1. Fe7Co5Ni2 [P2/m], +2% uniaxial strain along [001], other dimensions held: GGA-PBEsol net spin moment 2.06 μB/atom
2. RbAgS [I4/mmm]: PW91 direction-averaged hole mass mh (harmonic mean) 1.409 m0
3. Cd4 Mg1 O5 [R3m]: MACE-MPA-0 (machine-learned potential) (remark: without LO-TO splitting) top zone-centre optical mode 535 1/cm
4. Sr2PbTiO6 [I4/m]: GGA-PBE (remark: doubtful) direction-averaged hole mass mh (harmonic mean) 2.306 m0
5. Pt3 Si8 Ti5 [Pm]: DFT-LDA calculated band gap 0.00 eV
6. O5 Sn1 W1 [Amm2], at the lattice parameters of VWO5: GGA-PBEsol D(E) averaged from about 0.2 eV below to about 0.2 eV above EF 0.085 states/eV per atom
7. cubic ZrO2: r²SCAN+rVV10 average volume per atom 10.9 Å^3/atom; vs experiment: volume = 10.99 Å³/atom (diffraction)
8. C2 Os1 [Pmmn]: WC D(E) averaged from about 0.4 eV below to about 0.4 eV above EF 0.317 states/eV per atom